{"compound": "titanium dioxide (TiO2)", "space_group": "P2_1/c, No. 14", "system": "lattice fixed to that of ZrO2", "method": "PW91+U", "harmonic mean of the directional hole effective masses [m_0]": 1.536, "expt.": "unstrained TiO2 (anatase, I41/amd): hole mass = 0.8 m_e"}
{"compound": "PdPt3SiGe3", "space_group": "Pm", "method": "DFT (LDA)", "theoretical electronic band gap [eV]": 0.00}
{"compound": "L10 NiFe", "space_group": "P4/mmm", "system": "-4.5% biaxial strain in the (001) plane, other dimensions held", "method": "EAM (force field)", "lowest optical-branch frequency at the BZ center (negative for an imaginary mode) [cm⁻¹]": 472.4}
{"compound": "CoNiZnSn", "space_group": "P4mm, No. 99", "system": "(001) in-plane biaxial strain of +2.4%", "method": "PET-OMat-S (machine-learned potential)", "volume [Å³/atom]": 14.2}
{"compound": "InAlPSb", "space_group": "P-4m2, No. 115", "system": "uniaxial strain ∥ [100]: -3%, transverse dimensions constant", "method": "DFT-PBEsol", "lowest optical-branch frequency at the BZ center (negative for an imaginary mode) [cm⁻¹]": 39.00}
{"compound": "In2GaAsBi2", "space_group": "P3m1, No. 156", "system": "P = 2 GPa", "method": "DFT-r2SCAN", "density of states N(E) averaged over approximately EF ± 0.2 eV [states/eV per atom]": 0.048}
{"compound": "hexagonal cadmium selenide", "method": "DFT (LDA)", "theoretical Eg (direct) [eV]": 0.425, "expt.": "band gap = 1.7 eV (bulk)"}
{"compound": "tungsten phosphide (WP)", "space_group": "P6_3mc, No. 186", "method": "WC", "volume [Å³/atom]": 16.0, "expt.": "WP (Pnma): volume = 14.39 Å³/atom (diffraction)"}
{"compound": "L12 Mg3Sn", "method": "MACE-MPA-0 (machine-learned potential)", "lowest optical-branch frequency at the BZ center (negative for an imaginary mode) [cm⁻¹]": 119.0}
{"compound": "magnesium silicon nitride (MgSiN2)", "space_group": "R3m, No. 160", "method": "PBE+D4", "theoretical Eg (direct) [eV]": 1.568, "expt.": "MgSiN2 (Pna21): smallest direct gap = 6.35 eV (film, optical transmittance)"}
{"compound": "Nb3V3SnGe", "space_group": "Pmm2, No. 25", "system": "-0.8% strain applied along the [010] axis", "method": "DFT-PBE", "density of states N(E) averaged over approximately EF ± 0.2 eV [states/eV per atom]": 1.344, "energy difference ΔE with respect to the unstrained lattice [meV atom⁻¹]": 0.522, "uniaxial stress (+ tensile, − compressive) [GPa]": -1.296}
{"compound": "Sn2Ge5Si", "space_group": "Ama2", "method": "PBE+D3", "ΔE vs. I-4 order [meV atom⁻¹]": 20.71}
{"compound": "Fe2Co3Ni3", "space_group": "P4mm, No. 99", "method": "SevenNet-0 (machine-learned potential)", "formation enthalpy [eV per atom]": -0.02}
{"compound": "LaScIn2O6", "space_group": "P-3m1, No. 164", "method": "MACE-MPA-0+D3(BJ) (machine-learned potential)", "elastic modulus C44 [GPa]": 61.32, "ν_VRH": 0.351, "longitudinal wave velocity of the polycrystalline aggregate [km/s]": 5.984, "shear sound speed (polycrystalline) [km/s]": 2.868, "Debye temperature from elastic constants [K]": 394.2}
{"compound": "In3AlAs4", "space_group": "Cm, No. 8", "method": "DFT-PBE", "minimum first-shell distance around In [angstrom]": 2.640, "d_max from In to its first coordination shell [angstrom]": 2.701}
{"compound": "Al3In", "space_group": "I4/mmm", "system": "-2% biaxial strain in the (001) plane", "method": "DFT-PBEsol", "remark": "doubtful: the k-mesh, or the interpolation on it, may be too coarse", "cell length c [angstrom]": 8.632, "calculated density [g/cm3]": 4.381, "average nearest-neighbor distance [angstrom]": 2.932, "minimum first-shell distance around Al [angstrom]": 2.932, "d_max from Al to its first coordination shell [angstrom]": 2.992, "strain component in the direction normal to (001) [%]": 3.647}
{"compound": "HfZr3O8", "space_group": "Cmmm, No. 65", "method": "DFT-PBEsol", "average electron effective mass [m_0]": 0.79}
{"compound": "AlB2As3", "space_group": "P3m1, No. 156", "system": "(0001) in-plane biaxial strain of +1.6%", "method": "DFT (LDA)", "volume [Å³/atom]": 16.8}
{"compound": "TmNiGe", "space_group": "Pnma, No. 62", "method": "DFT-PBE", "volume [Å³/atom]": 17.2}
{"compound": "Ge9Si", "space_group": "R3m", "system": "-3.6% biaxial strain in the (0001) plane, other dimensions held", "method": "Tersoff (force field)", "energy difference ΔE with respect to the unstrained lattice [meV atom⁻¹]": 39.49, "mean in-plane stress (negative in compression) [GPa]": -8.483}
{"compound": "Ti2AgCu", "space_group": "P4mm, No. 99", "method": "DFT-PBEsol", "volume [Å³/atom]": 15.1}
{"compound": "Ti2Se3Te", "space_group": "P3m1", "method": "rev-vdW-DF2", "calculated density [g/cm3]": 5.465, "average nearest-neighbor distance [angstrom]": 2.608, "unit cell dimension a [angstrom]": 3.530, "cell length c [angstrom]": 12.96, "average nearest-neighbor distance at the 6-coordinate Ti site [angstrom]": 2.632}
{"compound": "Ta3NbO10", "space_group": "Pm, No. 6", "system": "(100) in-plane biaxial strain of +3%", "method": "DFT-PBEsol", "volume [Å³/atom]": 14.3}
{"compound": "InGa6AlN8", "space_group": "Pm, No. 6", "system": "(010) in-plane biaxial strain of +0.5%", "method": "DFT (LDA)", "theoretical Eg (direct) [eV]": 1.415}